Simulation summary

Task: estimate the DFT-r2SCAN result for the (001) surface of PbFCl-type PrOCl in P4/nmm (ending in Cl over Pr, from the bulk band edges) (remark: 4f levels left out).
Answer: electron affinity 2.34 eV

Q: What does DFT-HSE06 give for AlSCl in Pca2_1, orthorhombic?
A: The calculated layer band gap is 5.83 eV.

Task: estimate the DFT-r2SCAN result for La3WO6(BO3) in P6_3, hexagonal.
Answer: volume 13.6 Å³ per atom
Measurements on La3WO6(BO3) (P63) find a volume of 13.25 Å³/atom (diffraction).

Task: estimate the DFT-r2SCAN result for Ti3WIr2(110) surface in Cmmm, orthorhombic (Ir termination above Ti and Ir).
Answer: work function 4.13 eV

Task: estimate the r2SCAN+U result for TiV2O4(311) surface in Fd-3m, cubic (V termination above 4 O, from the bulk band edges).
Answer: ionization energy 3.61 eV

Task: estimate the r2SCAN+rVV10 result for Ni5SiTe2 in I4/mmm, tetragonal.
Answer: exfoliation energy 29.6 meV/Å², exfoliation energy 48 meV/atom, layer states at Fermi level 0.52 per eV per atom, layer work function 4.21 eV and layer thickness between outermost nuclei 6.70 Å

Q: What does r2SCAN with HSE06 band edges give for a substitutional Si impurity at the N site in cubic Mg3N2 (8a site at (0, 0, 0)) (remark: further charges may be stable)?
A: The zero phonon line (hole capture at charge -1) is 2.18 eV, the relaxation energy (hole capture at charge -1) is 0.49 eV, the mean phonon energy (hole capture at charge -1) is 61 meV, the lower bound on the Huang Rhys factor (hole capture at charge -1) is 8.0, the classical barrier to nonradiative capture (hole capture at charge -1) is 1.47 eV and the emission peak if radiative (hole capture at charge -1) is 1.69 eV.

Q: What does DFT-HSE06 give for the (110) surface of Pb3ZrTi2O9 in Pmm2 (ending in half a plane of O over PbTiO, 2 O and PbZrO, from the bulk band edges)?
A: The electron affinity is 3.14 eV.